Calculated properties

- B₂NP (P3m1), +3% equibiaxial strain in (101̄0), other strain components zero: PBEsol calculated smallest direct gap 0.448 eV
- ordered Mg₀.₅Hg₀.₅O (R3̄m): HSE06 calculated band gap 3.29 eV
- Ni₅SiP (P4/mmm): r2SCAN calculated band gap 0.00 eV
- BeZn₂SSe₂ (Imm2): r2SCAN static dielectric constant 8.8
- PdSnSeS₂ (C2/m): SCAN+rVV10 hole mass (harmonic mean over directions) 0.986 m_e
- HfTiRuZn (I4/mmm): PET-MAD-S 1.6 (machine-learned potential) volume 16.3 Å³/atom
- ordered Ba₀.₅Sr₀.₅PtNi (Imm2): r2SCAN volume 18.9 Å³/atom
- Ca₂Pt₃Au₃Al₄ (Cmmm): r2SCAN density 10.23 g/cm³, mean distance to the nearest neighbour 2.689 Å, lattice constant a 5.656 Å, lattice constant b 9.769 Å, lattice constant c 8.018 Å, mean distance from Pt to its 8 nearest neighbours 2.701 Å
- CaC₄O₄ (I4₁/amd): HSE06 calculated band gap 5.45 eV
- AgZn₂AlS₄ (I4̄2m): TM hole mass (harmonic mean over directions) 0.649 m_e
- Ga₂AlPAs₂ (I4̄m2): PET-MAD-S 1.6 (machine-learned potential) (remark: without LO-TO splitting) highest zone-center phonon 387 cm-1
- monoclinic HfO₂ (P2₁/c), shear strain of +1.12% between the [001] and [010] directions: evGW@r²SCAN calculated smallest direct gap 6.516 eV [expt.: unstrained HfO2 (monoclinic, P21/c): smallest direct gap 5.61 eV (powder, 300 K, diffuse reflectance)]